Q: What does r2SCAN give for orthorhombic Ga₃AlPAs₃ (space group Amm2, no. 38) (-0.75% (001) biaxial strain)?
A: The elastic strain energy is 1.021 meV per atom and the average in-plane stress (tensile positive) is -0.994 GPa.

Task: estimate the r2SCAN result for full-Heusler HfPd₂Sn.
Answer: volume per atom 17.6 Å^3/atom

Q: What does r²SCAN+D3(BJ)-ATM give for Cs2HOCl (space group P21/m)?
A: The volume per atom is 27.9 Å^3/atom.

Task: estimate the LDA result for BaCaO2 (space group P4/mmm) (remark: doubtful: it includes the strain energy of another functional's geometry).
Answer: excess enthalpy over a mechanical mixture of Fm3̄m BaO and Fm3̄m CaO 215.3 meV per atom

Task: estimate the SevenNet-0 (machine-learned potential) result for cubic ScPd₄Au intermetallic (space group F4̄3m, no. 216).
Answer: heat of formation -0.48 eV per atom

Q: What does PBEsol give for MgCdAl4O8 (space group F-43m)?
A: The calculated direct band gap is 3.575 eV.

Task: estimate the optPBE-vdW result for rhombohedral aluminum phosphide (AlP₃) (space group R3̄m, no. 166).
Answer: heat of formation -0.24 eV per atom

Q: What does r2SCAN give for cubic Y₄Pd₃PtBi₄ intermetallic (space group P4̄3m, no. 215)?
A: The G_VRH is 42.42 GPa, the Young's modulus (Voigt–Reuss–Hill average) is 109.6 GPa, the stiffness matrix element C11 is 141.7 GPa, the stiffness matrix element C12 is 60.99 GPa, the stiffness matrix element C44 is 43.85 GPa and the Poisson's ratio (Voigt–Reuss–Hill average) is 0.292.

Task: estimate the HSE06+BSE result for ilmenite-type CaSnO₃ (uniaxially strained by -3% along [112̄0]).
Answer: refractive index n at 589 nm with electron-hole interaction 2.004

Q: What does PET-OMat-S (machine-learned potential) give for B2 MnPd (space group Pm-3m) (-1% biaxial strain in the (110) plane) (remark: not the ground state)?
A: The volume per atom is 15.0 Å^3/atom.
As measured, unstrained MnPd (Pm-3m) has a volume of 15.63 Å³/atom (diffraction).

Task: estimate the PET-MAD-S 1.6 (machine-learned potential) result for orthorhombic gold indium boride (Au₂In₂B) (space group Immm, no. 71).
Answer: volume per atom 19.7 Å^3/atom

Task: estimate the r²SCAN+SOC result for orthorhombic Ta₃Ir₅ intermetallic (space group Amm2, no. 38) (at p = 12 GPa).
Answer: calculated energy gap 0.00 eV

Task: estimate the PBEsol result for orthorhombic vanadium niobium phosphide (VNbP₂) (space group Pmc2₁, no. 26).
Answer: near-Fermi-level density of states (DOS, window half-width ≈ 0.2 eV) 0.409 states/eV per atom, G_VRH 116.4 GPa, Young's modulus (Voigt–Reuss–Hill average) 284.0 GPa, Poisson's ratio (Voigt–Reuss–Hill average) 0.220, longitudinal sound velocity vl (polycrystalline) 7.382 km/s and aggregate shear-wave velocity VS 4.425 km/s

Task: estimate the r2SCAN result for CsNa2SbS4 (space group I-42m).
Answer: Γ-point frequency of the computational cell's topmost phonon branch 374.7 cm-1

Q: What does PET-OMat-S (machine-learned potential) give for Mg3Sc4Ta (space group P4/mmm)?
A: The heat of formation is 0.02 eV per atom.

Q: What does PBEsol give for rhombohedral CaNi₂Al intermetallic (space group R3̄m, no. 166)?
A: The near-Fermi-level density of states (DOS, window half-width ≈ 0.2 eV) is 0.603 states/eV per atom, the Fermi-surface average of vF is 4.617 10⁵ m/s, the G_VRH is 35.69 GPa, the Young's modulus (Voigt–Reuss–Hill average) is 91.61 GPa, the stiffness matrix element C11 is 173.1 GPa and the stiffness matrix element C12 is 71.22 GPa.

Task: estimate the PBEsol result for Y3ScGe4 (space group Cm).
Answer: longitudinal sound velocity vl (polycrystalline) 5.357 km/s, aggregate shear-wave velocity VS 3.188 km/s and Debye temperature from elastic constants 379.5 K

Q: What does LDA give for monoclinic hafnium zirconium oxide (HfZrO₄) (space group P2₁/m, no. 11)?
A: The volume per atom is 11.2 Å^3/atom.

Q: What does OFR2 give for cubic LuPd₂Sn intermetallic (space group Fm3̄m, no. 225)?
A: The near-Fermi-level density of states (DOS, window half-width ≈ 0.2 eV) is 0.431 states/eV per atom and the Fermi-surface average of vF is 5.808 10⁵ m/s.

Task: estimate the optB88-vdW result for hexagonal RuGeSi (space group P6̄2m, no. 189).
Answer: near-Fermi-level density of states (DOS, window half-width ≈ 0.2 eV) 0.737 states/eV per atom

Q: What does HSE06 give for trigonal Na₃BrF₂ (space group P3̄m1, no. 164) (remark: without LO-TO splitting)?
A: The highest optical phonon frequency at Γ is 308 cm-1.

Q: What does r2SCAN give for orthorhombic scandium titanium nitride (Sc₂TiN) (space group Immm, no. 71) (constrained to the Sc₂ZrN lattice)?
A: The mean nearest-neighbour (NN) spacing is 2.219 Å and the average distance from the Ti site to its 2 nearest neighbors is 2.238 Å.

Task: estimate the LDA (VWN) result for rhombohedral silver aluminum telluride (AgAlTe₂) (space group R3̄m, no. 166) (constrained to the InAlTe₂ lattice).
Answer: near-Fermi-level density of states (DOS, window half-width ≈ 0.2 eV) 0.469 states/eV per atom and Fermi-surface average of vF 4.439 10⁵ m/s

Q: What does HSE06 give for rhombohedral scandium selenide (Sc₂Se₃) (space group R3̄c, no. 167)?
A: The volume per atom is 24.2 Å^3/atom.